With r²SCAN+D3(BJ), we obtain for SnCd₂MgO₄ [Amm2] (+2% strain along [010], no Poisson relaxation) a mean distance to the nearest neighbour of 2.055 Å, a shortest distance from Mg to its first shell of neighbours of 1.955 Å and a longest distance from Mg to its first shell of neighbours of 2.046 Å.
With GGA-PBE, we obtain for Ni₂Pt₂GeSi₃ [Pm] (ε_[100] = -1%, uniaxial) a volume of 14.1 Å³/atom.
With PET-OMAD-S (machine-learned potential), we obtain for an ultrathin sheet of BiSb₅Se₉ (uniaxially strained in-plane by +2.4%, normal to a shortest lattice vector) an energy relative to the unstrained cell of 2.207 meV/atom and a uniaxial stress, positive in tension of 1.028 N/m.
With DFT-LDA, we obtain for TiWO5 [Amm2] (+3% biaxial strain in the (010) plane) a longest distance from O to its first shell of neighbours of 2.042 Å and a strain normal to the (010) plane of -1.618 %.
In the lab, SnCoMn2 (F-43m) shows a saturation moment per atom of 0.745 μB (polycrystal, 5 K, SQUID). With GGA-PBE, we obtain for SnCoMn₂ [F-43m] a magnetic moment of 1.87 μB/atom.
Calculations on In4AlAs5 [R3m] with GGA-PBEsol yield a formation energy of -0.22 eV/atom.
With GLLB-SC, we obtain for B₂PSb [R3m] an electron effective mass of 0.32 m_e.
Calculations on CdSn2SSe2 [P3m1] with vdW-DF-cx yield a bulk modulus of 62 GPa.
With GGA-PBE, we obtain for V₄CuCaO₁₂ [P-1] ((001) biaxial strain, ε = +0.75%) (remark: doubtful) a hole mass (harmonic mean over directions) of 3.863 m_e.
With PBE+D3(BJ), we obtain for NbSnS₂Se₂ [P3m1] a density of states within about 0.2 eV of the Fermi level of 0.407 states/eV per atom, a shear modulus (Hill average) of 24.74 GPa, a Young's modulus (Hill average) of 61.55 GPa, an elastic constant C11 of 129.5 GPa, an elastic constant C12 of 33.08 GPa and an elastic constant C13 of 11.84 GPa.
Calculations on an ultrathin sheet of Sn₂Ge₂S₄TeSe₃ (both in-plane lattice constants changed by +1.6%) with GGA-PBEsol yield an energy relative to the unstrained cell of 4.926 meV/atom and a mean in-plane stress, positive in tension of 1.278 N/m.
With MACE-MPA-0 (machine-learned potential), we obtain for Zn₃HgS₃Se [P3m1] a formation energy of -0.60 eV/atom.
With HSE, we obtain for ZrCrN₂ [P4/mmm] a magnetic moment of 0.74 μB/atom.
Calculations on Ti₃SrBa₂O₉ [P3m1] ((001) biaxial strain, ε = +0.75%) with rigid-ion Morse (force field) (remark: doubtful) yield a volume of 12.7 Å³/atom.
Calculations on Hf₂SrBaO₆ [Fm-3m] (ε_biax = +1% in the (111) plane, all other strains zero) with r²SCAN yield a calculated band gap of 4.04 eV.
Calculations on tantalum ditelluride (TaTe₂) [Pa-3] with LDA (VWN) yield a density of states within about 0.4 eV of the Fermi level of 1.205 states/eV per atom.
With PET-OMat-S (machine-learned potential), we obtain for NiPdPtCo₃ [Pmm2] (remark: without LO-TO splitting) a highest zone-center phonon of 241 cm-1.
With revTPSS, we obtain for CrTiN₂ [P4/mmm] (remark: doubtful: it includes the strain energy of another functional's geometry) a formation energy of -1.15 eV/atom.
Experiment gives Sn (Fd-3m) a volume of 34.19 Å³/atom (diffraction). Calculations on α-tin [Fd-3m] with r²SCAN yield a volume of 35.3 Å³/atom.
With GGA-PBEsol, we obtain for Ni₂PI [Cm] ((001) biaxial strain, ε = +3.6%) a density of states within about 0.2 eV of the Fermi level of 0.699 states/eV per atom.
Calculations on GaB3N2P2 [Amm2] (at 4.5 GPa) with GGA-PBEsol yield a longest distance from N to its first shell of neighbours of 1.859 Å and a change in volume of -2.527 %.
With PET-OMat-S (machine-learned potential), we obtain for CaCdSn2 [P4/mmm] (-1.2% biaxial strain in the (001) plane) (remark: without LO-TO splitting) a highest zone-center phonon of 187 cm-1.
Calculations on LaKO₂ [R-3m] ((10-10) biaxial strain, ε = +3.6%) with PET-OMat-S+D3(BJ) (machine-learned potential) yield a lowest optical phonon at the zone centre (negative if imaginary) of 70.57 cm⁻¹.
Calculations on MoTi₂N₃ [P-3m1] with DFT-LDA (remark: doubtful: it includes the strain energy of another functional's geometry) yield a formation energy of -1.60 eV/atom.
Calculations on GaIn₂P₃ [Imm2] (ε_[100] = +1.5%, uniaxial) with DFT-LDA yield a longest distance from P to its first shell of neighbours of 2.526 Å and a mean transverse strain of -0.397 %.
Calculations on RuCoAl2 [P4/mmm] with GGA-PBEsol yield a lowest optical phonon at the zone centre (negative if imaginary) of 183.2 cm⁻¹.
Calculations on B4N3P [Cm] (+1.2% shear strain between [010] and [100]) with r²SCAN yield a hole mass (harmonic mean over directions) of 0.343 m_e, an energy relative to the unstrained cell of 0.790 meV/atom and a shear stress of 2.866 GPa.
In the lab, Pd (Fm-3m) shows a shear modulus of 48.1 GPa (293 K), a Young's modulus of 117 GPa (cold worked), a C11 of 234.1 GPa (fcc, 0 K) and a C12 of 176.04 GPa (fcc, single crystal, 300 K, adiabatic). Calculations on palladium (Pd) [Fm-3m] with GGA-PBE yield a density of states within about 0.2 eV of the Fermi level of 2.228 states/eV per atom, a mean Fermi velocity of 2.755 10⁵ m/s, a shear modulus (Hill average) of 45.98 GPa, a Young's modulus (Hill average) of 126.4 GPa, an elastic constant C11 of 200.6 GPa and an elastic constant C12 of 150.8 GPa.
With r²SCAN+D3(BJ), we obtain for In₈Te₂Se₃S₃ [Cm] a volume of 30.0 Å³/atom.
Calculations on TaAsBr [P-3m1] with PBE+D3(BJ) yield a density of 9.188 g/cm³, a mean distance to the nearest neighbour of 2.630 Å, a lattice constant a of 3.320 Å, a lattice constant c of 25.42 Å and a mean distance from the As site to its 6 nearest neighbours of 2.760 Å.
With GGA-PBE, we obtain for NbTa₃HfC₅ [Imm2] a volume of 11.5 Å³/atom.
Calculations on GeO [P4/nmm] with LDA (VWN) yield an electron effective mass of 0.31 m_e.